First-principles data

| formula | symmetry | method | V/N [Å3/atom] | measured |
|---|---|---|---|---|
| LiMg2Ni2Sb2 | R3m | r2SCAN | 18.3 | - |
| cubic Li2 Te1 | Fd3̄m, cubic | r2SCAN | 25.5 | Li2 Te1 (Fm-3m): volume 22.93 Å³/atom (diffraction) |
| cubic Ga1 In1 Ta6 | Pm3̄, cubic | r2SCAN | 17.9 | - |
| orthorhombic Cd1 H2 O2 | Fdd2, orthorhombic | r2SCAN+D4 | 11.6 | Cd1 H2 O2 (Cm): volume 9.85 Å³/atom (diffraction) |
| tetragonal O4 Po1 Th1 | I4₁/a, tetragonal | r2SCAN | 14.2 | - |
| orthorhombic Cu2 Ge1 S3 | C222₁, orthorhombic | HSE06 | 18.6 | - |
| trigonal Ga2 Ge2 Na1 | P3̄m1, trigonal | PBE | 23.1 | - |
| triclinic As1 F33 Rb12 Zr6 | P1, triclinic | r2SCAN | 18.5 | - |
| La4N2Se3 | C2/c | r2SCAN+rVV10 | 25.2 | - |
| SmTaC2 | R-3m | r2SCAN | 13.8 | - |
| gamma-GaSe | R3m, rhombohedral | r2SCAN+D4 | 24.6 | GaSe (P63/mmc): volume 24.24 Å³/atom (diffraction) |
| tetragonal Ge1 P1 Ta4 | P4/mcc, tetragonal | r2SCAN | 16.1 | - |
| ilmenite-type ZnTiO₃ | - | r2SCAN+rVV10 | 10.2 | - |
| hexagonal Ag3 Pt2 Sr1 | P6/mmm, hexagonal | r2SCAN | 20.2 | - |
| Cd2P3I | C2/c | HSE06 | 24.2 | Cd2P3I (Cc): volume 23.74 Å³/atom (diffraction) |
| tetragonal Ag3 Ga1 I2 Te2 | P4̄m2, tetragonal | r2SCAN+rVV10 | 32.2 | - |
| Ni2SbTe2 | R3m | r2SCAN+rVV10 | 21.6 | Ni2SbTe2 (P63/mmc): volume 20.75 Å³/atom (diffraction) |
| LuNiIrB | P3212 | r2SCAN | 14.0 | - |
| orthorhombic F3 Sb1 | Pnma, orthorhombic | r2SCAN+D3 | 15.6 | F3 Sb1 (Ama2): volume 16.76 Å³/atom (diffraction) |
| trigonal Bi4 Ge1 S1 Te6 | P3̄m1, trigonal | HSE06+D3 | 29.9 | - |
| tetragonal Li1 Ta1 Te4 Tl2 | I4̄2m, tetragonal | r2SCAN+rVV10 | 32.3 | - |
| orthorhombic Ac2 Sr1 Te3 | Immm, orthorhombic | r2SCAN+rVV10 | 36.9 | - |
| hexagonal antiperovskite Ba₃SbN | P6₃/mmc, hexagonal | r2SCAN+rVV10 | 32.5 | - |
| monoclinic Be1 F4 Mg1 | C2/m, monoclinic | r2SCAN | 15.2 | - |
| rhombohedral Ba1 Br1 O3 Sb1 | R3̄, rhombohedral | r2SCAN | 21.6 | - |
| HgCl | I4/mmm | r2SCAN+rVV10 | 26.8 | volume 27.35 Å³/atom (diffraction) |
| quartz-type BPO4 | P3121 | r2SCAN | 9.6 | volume 9.48 Å³/atom (diffraction) |
| hexagonal Ba1 O3 Ti1 | P6₃/mmc, hexagonal | r2SCAN | 13.6 | Ba1 O3 Ti1 (R3m): volume 12.84 Å³/atom (diffraction) |
| TiTcRuSb | P4/nmm | r2SCAN+rVV10 | 15.3 | - |
| Ti2NbIn | P4/mmm | r2SCAN+rVV10 | 18.2 | - |
| Ac2TiGe2O9 | I222 | r2SCAN | 13.5 | - |
| trigonal Ga2 Li2 Pt1 Zn1 | P3̄m1, trigonal | r2SCAN | 13.9 | - |